According to PBE+D3(BJ), MoVS2Te2 in P3m1 (+0.75% uniaxial strain along [1-100]) has a net spin moment of 0.12 μB per atom. According to DFT-PBEsol, VTi6SiC4 in P-6m2, hexagonal has a net spin moment of 0.05 μB per atom. At the DFT-PBE level, PdCoRu2 in P4/mmm, tetragonal (remark: doubtful) shows a net spin moment of 0.38 μB per atom. At the DFT-r2SCAN level, Ni2Te3O9 in P63/m shows a net spin moment of 0.00 μB per atom. At the LDA+U level, CdCoTe2 in P-4m2 shows a net spin moment of 0.00 μB per atom. At the PBE+U level, Mn2LiNaO4 in P2, monoclinic (ε_[001] = -3%, uniaxial) shows a net spin moment of 0.00 μB per atom. At the DFT-r2SCAN level, KCr4Mn3O12 in Im-3 shows a net spin moment of 1.10 μB per atom. According to revTPSS, TaFePb2O6 in Fm-3m, cubic (FM spin arrangement) has a net spin moment of 0.50 μB per atom. At the DFT-PBEsol level, NiPtFe2 in I4/mmm, tetragonal shows a net spin moment of 1.62 μB per atom. According to PW91, Co5Fe3 in Pmm2, orthorhombic has a net spin moment of 1.96 μB per atom. According to DFT-r2SCAN, Al3Co4Si in R3, rhombohedral ((0001)-plane biaxial strain: +0.8%) has a net spin moment of 0.34 μB per atom. At the rVV10 level, CrCl3 in R-3, rhombohedral (with the lattice vectors of CrBr3) shows a net spin moment of 0.75 μB per atom. When unstrained CrCl3 (rhombohedral low-temperature phase, R-3) is measured, the saturation moment per atom is 0.75 μB (in a saturating field, 2 K, magnetization). At the DFT-PBE level, RuCo5 in P2/m (-0.5% uniaxial strain along [010]) shows a net spin moment of 1.39 μB per atom. At the DFT-r2SCAN level, PtCoSr3O6 in Cc, monoclinic shows a net spin moment of 0.27 μB per atom. According to DFT-PBEsol, TaRuO4 in P21/c has a net spin moment of 0.11 μB per atom. According to PW91, InCoNi in P6_3/mmc, hexagonal (pressure: 16 GPa) (remark: doubtful) has a net spin moment of 0.09 μB per atom.